Calculated properties

Formula & Symmetry & Case & measured & Functional & Remark & Result \\
\hline
ZrPd2In & P63/mmc & - & - & PET-OMAD-S (machine-learned potential) & - & frequency of the lowest Γ-point optical mode (negative values denote imaginary frequencies) 59.24 cm⁻¹ \\
LaYW2N6 & No. 38 & - & - & optB88-vdW & - & mean atomic volume 15 A^3/atom \\
Cs5H3F2 & No. 12 & -2.4% biaxial strain in the (001) plane & - & LDA & - & total energy per atom referenced to zero strain 3.839 meV atom⁻¹; mean in-plane normal stress in the tension-positive convention -1.008 GPa \\
AlSn3C3N & No. 6 & - & - & PBEsol & - & mean atomic volume 15 A^3/atom \\
MgTaIr2 & No. 139 & - & - & PBEsol & - & direction-averaged ρλ 15.91 10⁻¹⁶ Ω m²; in-plane ρλ product 131.4 10⁻¹⁶ Ω m²; ρ0λ along c 5.768 10⁻¹⁶ Ω m²; polycrystalline Poisson's ratio ν (Hill average) 0.290; isotropic aggregate VP 4.971 km/s; polycrystalline transverse sound velocity 2.704 km/s \\
Ba3P2O2Se6 & No. 164 & -1.5% biaxial strain in the (0001) plane & - & r2SCAN & - & cell length a 7.167 Å; c 8.044 Å; crystal density 4.547 g/cm³; ⟨dNN⟩ 2.140 Å; minimum first-shell distance around O 1.516 Å; longest center-to-vertex distance in the O coordination polyhedron 1.516 Å \\
ZrMoS4 & No. 59 & - & - & rVV10 & - & electronic density of states near the Fermi level (within about 0.4 eV) 0.603 states/eV per atom; G_Hill 20.93 GPa; Hill Young's modulus EH 55.12 GPa; polycrystalline Poisson's ratio ν (Hill average) 0.317 \\
CaAl2O4 & No. 11 & +1.2% uniaxial strain along [100] & unstrained CaAl2O4 (P21/c): volume 12.76 Å³/atom (diffraction) & rigid-ion Morse (force field) & - & mean atomic volume 10 A^3/atom \\
Nb8AsP7 & No. 35 & - & - & WC+SOC & - & electronic density of states near the Fermi level (within about 0.4 eV) 0.275 states/eV per atom \\
Bi3O4Br & No. 123 & - & - & BEEF-vdW & without LO-TO splitting & maximum zone-center phonon frequency (no LO-TO splitting) 470 cm⁻¹ \\
RhNi2Co3 & P4/mmm & - & - & HSE06 & doubtful: it relaxed to a cell whose proportions differ from the given one's by over 8% & formation energy -0.2 eV/atom \\
HfS & No. 194 & - & - & HSEsol & - & mean atomic volume 16 A^3/atom \\
CuAgN2C2O2 & No. 12 & - & - & LDA & doubtful: the cell and its end members may not have kept one structure & alloy formation enthalpy from the Cmcm parent compounds AgNCO and CuNCO -2.447 meV atom⁻¹ \\
ZrPd3Au2 & No. 65 & +2% biaxial strain in the (001) plane & - & WC & - & electronic density of states near the Fermi level (within about 0.2 eV) 0.343 states/eV per atom \\
Ba3Sc2ZrS9 & P-3m1 & - & - & HSE06 & - & electronic density of states near the Fermi level (within about 0.4 eV) 0.448 states/eV per atom \\
SnSiGe2 & No. 25 & at 4.5 GPa & - & HSEsol & - & calculated Eg 0.3 eV \\
Mn2AlGe & No. 107 & - & - & AM05 & doubtful: the average over energy may be far from the value at the Fermi level itself, and can even change the other way & electronic density of states near the Fermi level (within about 0.2 eV) 0.627 states/eV per atom \\
Ta2Mo3C2N3 & No. 187 & - & - & MACE-MPA-0 (machine-learned potential) & - & elastic stiffness c44 92.88 GPa; polycrystalline Poisson's ratio ν (Hill average) 0.347; isotropic aggregate VP 7.018 km/s; polycrystalline transverse sound velocity 3.397 km/s; Debye temperature from elastic constants 518.3 K \\
Al5Ge & Cmmm & - & - & MACE-MPA-0 (machine-learned potential) & without LO-TO splitting & maximum zone-center phonon frequency (no LO-TO splitting) 245 cm⁻¹ \\
Ba2CaPbS4 & No. 10 & - & - & PET-OMat-S (machine-learned potential) & - & G_Hill 26.55 GPa; Hill Young's modulus EH 66.78 GPa; polycrystalline Poisson's ratio ν (Hill average) 0.258; isotropic aggregate VP 4.201 km/s; polycrystalline transverse sound velocity 2.400 km/s; Debye temperature from elastic constants 257.6 K \\
LaB2C2 & No. 140 & - & - & PBEsol & - & electronic density of states near the Fermi level (within about 0.2 eV) 0.162 states/eV per atom \\
Ga3AlBSb5 & No. 44 & - & - & rev-vdW-DF2 & - & calculated Eg 0.0 eV \\
Pt2CoAl3 & No. 123 & - & - & optB88-vdW & - & formation energy -0.8 eV/atom \\
ferroelectric orthorhombic HfO2 & - & -1% biaxial strain in the (001) plane & unstrained HfO2 (P21/c): volume 11.53 Å³/atom (diffraction) & PET-OMAD-S (machine-learned potential) & - & mean atomic volume 11 A^3/atom \\